Computed values

Compound, Space group, Method, Result, measured
ScGa₂N₃, "P3m1, trigonal", r2SCAN, elastic tensor component C33 337.1 GPa; elastic tensor component C44 38.78 GPa; ν_H 0.329; polycrystalline longitudinal sound velocity 7.184 km/s; polycrystalline shear wave velocity 3.626 km/s; elastic Debye temperature θ_D 522.1 K, -
TiVZn₆, "P4/mmm, tetragonal", PBE, elastic tensor component C33 146.8 GPa; elastic tensor component C44 79.92 GPa, -
wurtzite MgSe, -, PBE, elastic tensor component C33 69.30 GPa; elastic tensor component C44 14.67 GPa; ν_H 0.343; polycrystalline longitudinal sound velocity 4.567 km/s; polycrystalline shear wave velocity 2.232 km/s; elastic Debye temperature θ_D 249.2 K, -
W3MoO12, P4/mmm, PBEsol, elastic tensor component C33 631.1 GPa; elastic tensor component C44 67.70 GPa; ν_H 0.275; polycrystalline longitudinal sound velocity 8.055 km/s; polycrystalline shear wave velocity 4.486 km/s; elastic Debye temperature θ_D 620.6 K, -
GeGa₂Te₄, "R3̄m, rhombohedral", LDA, elastic tensor component C33 40.01 GPa; elastic tensor component C44 6.84 GPa, -
S, "P3₂21, trigonal", r2SCAN, elastic tensor component C33 121.0 GPa; elastic tensor component C44 4.29 GPa; ν_H 0.269; polycrystalline longitudinal sound velocity 3.247 km/s; polycrystalline shear wave velocity 1.825 km/s; elastic Debye temperature θ_D 200.6 K, "S (amorphous, glassy): Poisson's ratio = 0.379 (273 K); S (orthorhombic, Fddd): Debye temperature = 165 K (0 to 10 K, calorimetric)"
ScInAlN₃, "P3m1, trigonal", LDA, elastic tensor component C33 459.1 GPa; elastic tensor component C44 119.2 GPa; ν_H 0.252; polycrystalline longitudinal sound velocity 8.198 km/s; polycrystalline shear wave velocity 4.721 km/s; elastic Debye temperature θ_D 713.5 K, -
wurtzite ZnS, P63mc, PBEsol+D3, elastic tensor component C33 171.0 GPa; elastic tensor component C44 26.40 GPa, "C33 = 140 GPa (single crystal, ultrasonic), C44 = 28.6 GPa"
In₂GaNAs₂, "P3m1, trigonal", PBEsol, elastic tensor component C33 150.9 GPa; elastic tensor component C44 25.65 GPa, -
4H-SiC, "P6₃mc, hexagonal", PBEsol, elastic tensor component C33 545.3 GPa; elastic tensor component C44 156.9 GPa, "C33 = 547 GPa (4H, 298 K, Brillouin scattering), C44 = 163 GPa (4H, 300 K)"
2H-WTe2, P63/mmc, r²SCAN+rVV10, elastic tensor component C33 44.15 GPa; elastic tensor component C44 19.24 GPa; ν_H 0.185, -
Cu₂GaAlO₄, "P3̄m1, trigonal", PBEsol, elastic tensor component C33 539.1 GPa; elastic tensor component C44 33.42 GPa, -